Crystal, Space group, Case, Theory, Remark, Result, observed
Ga₃AlO₆, Cm, "neutral vacant gallium site (site 2 of 3), 40-atom cell", DFT-r2SCAN, -, theoretical widest gap near the Fermi level 2.012 eV; theoretical gap between filled and empty levels 0.175 eV, "Al0.5Ga1.5O3 (alloy, monoclinic beta, C2/m): band gap 5.15 eV (film, XPS energy loss onset)"
α-cristobalite SiO₂, P4₁2₁2, -, DFT-r2SCAN, -, theoretical widest gap near the Fermi level 6.333 eV; theoretical gap between filled and empty levels 6.333 eV, "SiO2 (amorphous, fused silica): band gap 9.0 eV (298 K)"
MnWO4, P2/c, "Mo substituting for W, 1 in 4", LAK, -, theoretical widest gap near the Fermi level 0.752 eV; theoretical gap between filled and empty levels 0.752 eV, -
α-Si₃N₄, -, "carbon at the nitrogen position (site 4 of 4), 1 in 16", PBE0@PBE, doubtful, theoretical widest gap near the Fermi level 3.288 eV, "undoped Si3N4 (P31c): optical gap 5.6 eV (powder, diffuse reflectance edge)"
Cd₂Zn₂S₃Se, Cm, "aluminum at the cadmium position (next to 4 S), 1 in 8", DFT-PBEsol, -, theoretical widest gap near the Fermi level 1.184 eV; theoretical gap between filled and empty levels 0.000 eV, -
ZnGa₂Se₄, I-4, "antimony at the zinc position, under +3% of biaxial strain in the (001) plane, 1 in 5", DFT-HSE06, -, theoretical widest gap near the Fermi level 1.813 eV; theoretical gap between filled and empty levels 0.019 eV; largest spin moment on one atom 0.046 μB, "undoped ZnGa2Se4 (defect chalcopyrite, I-4): band gap 2.2 eV (298 K, approximate)"
CuPt-ordered GaAlAs₂, -, -, DFT-PBE, -, theoretical widest gap near the Fermi level 0.923 eV; theoretical gap between filled and empty levels 0.923 eV, -
GeSi₂N₄, Pm, "neutral vacant nitrogen site (site 6 of 8), 28-atom cell", DFT-PBEsol, -, theoretical widest gap near the Fermi level 0.834 eV; theoretical gap between filled and empty levels 0.000 eV, -
NaBiAsBr, R3m, "neutral vacant bismuth site, 28-atom cell", PBE+D3(BJ), "doubtful: the moment doesn't fit the electron count, so bands are partly filled on this k-mesh", theoretical widest gap near the Fermi level 0.861 eV; theoretical gap between filled and empty levels 0.000 eV, -
6H-ZnS, -, "neutral vacant sulfur site (site 2 of 3), 36-atom cell", HSE06@PBE, -, theoretical widest gap near the Fermi level 2.943 eV; theoretical gap between filled and empty levels 2.943 eV, "undoped ZnS (6H, P63mc): band gap 3.84 eV"
GaScN₂, P-4m2, -, DFT-r2SCAN, -, theoretical widest gap near the Fermi level 2.333 eV; theoretical gap between filled and empty levels 2.333 eV, -
cubic spinel CdIn₂O₄, -, "lead at the indium position, 1 in 8", DFT-PBEsol, -, theoretical widest gap near the Fermi level 0.377 eV; theoretical gap between filled and empty levels 0.000 eV, -
MgPbSSe, R3m, -, DFT-PBEsol, -, theoretical widest gap near the Fermi level 0.681 eV; theoretical gap between filled and empty levels 0.681 eV, -
InGaAl₂N₄, Pm, -, DFT-PBE, -, theoretical widest gap near the Fermi level 1.585 eV; theoretical gap between filled and empty levels 1.585 eV, -
Cs₂ClBr, P4/mmm, "neutral chlorine antisite on the bromine site, 32-atom cell", HSE06@PBE, -, theoretical widest gap near the Fermi level 5.799 eV; theoretical gap between filled and empty levels 5.799 eV, -
In₄Se₃S, C2/m, -, PBE0, -, theoretical widest gap near the Fermi level 1.688 eV; theoretical gap between filled and empty levels 1.688 eV, -